Simulation summary

With HSE, we obtain for a (100) film of NbPd8 (slab thickness ca. 8 Å, Miller indices {110} in the underlying cubic lattice, Ag substitution at the outermost Pd positions) a theoretical VBM–CBM gap of 0.00 eV.
Calculations on a (100) slab of SrIrNiSb2 in #129 (13.6-Å-thick slab) with r²SCAN yield a theoretical VBM–CBM gap of 0.00 eV.
Calculations on AgIn6Bi in #123 with HSE yield a theoretical VBM–CBM gap of 0.00 eV.
With HISS, we obtain for a (101) slab of L10 NbIr (4.6-Å-thick slab) a theoretical VBM–CBM gap of 0.00 eV. Measurements on bulk NbIr (phase not stated) find a band gap of 0 eV (a metal, no gap).
With r²SCAN+D3(BJ)-ATM, we obtain for ThZr2O6 in C2/m a theoretical VBM–CBM gap of 5.02 eV.
With HSE, we obtain for a (010) slab of Mn2Co3Si in #65 (11.9-Å-thick slab) a theoretical VBM–CBM gap of 0.00 eV.
Calculations on the (110) surface of chalcopyrite GaAlAs2 in I-42d (18.0 Å film) with WC yield a theoretical VBM–CBM gap of 0.87 eV.
Calculations on a (10-11) slab of sodium bismuthide in #165 (10.3-Å-thick slab) with HSE yield a theoretical VBM–CBM gap of 0.37 eV. In experiments on Na3Bi (6-layer polytype, P63/mmc), the band gap is 0.07 eV (film, 4 layers, 4.5 K, scanning tunnelling spectroscopy).
With HSE12s+SOC, we obtain for a (100) slab of SrScPd2Al in #119 (6.4-Å-thick slab) a theoretical VBM–CBM gap of 0.00 eV.
Calculations on a sheet of zirconium trisulfide in #11 (thickness of 2 layers) with HSE06@PBE yield a theoretical VBM–CBM gap of 2.16 eV. Experiment gives bulk ZrS3 (ZrSe3 type, P21/m) an optical gap of 2.2 eV (optical absorption).
Calculations on Rb2InBiCl6 in #146 with r²SCAN yield a theoretical VBM–CBM gap of 2.33 eV.
With r²SCAN+SOC, we obtain for a (110) slab of AuZnGe in #216 (10.7-Å-thick slab) a theoretical VBM–CBM gap of 0.00 eV.
With HSE, we obtain for a (001) slab of Nb6Mo5Pt in #71 (6.8-Å-thick slab) a theoretical VBM–CBM gap of 0.00 eV.
With r²SCAN, we obtain for the (110) surface of D03 Ta3W in Fm-3m (4.6 Å film) a theoretical VBM–CBM gap of 0.00 eV.
With BEEF-vdW, we obtain for Pd6Au5Al in #71 a theoretical VBM–CBM gap of 0.00 eV.
Calculations on a (010) slab of Pt6NiZn2 in #69 (11.2-Å-thick slab) with HSE yield a theoretical VBM–CBM gap of 0.00 eV.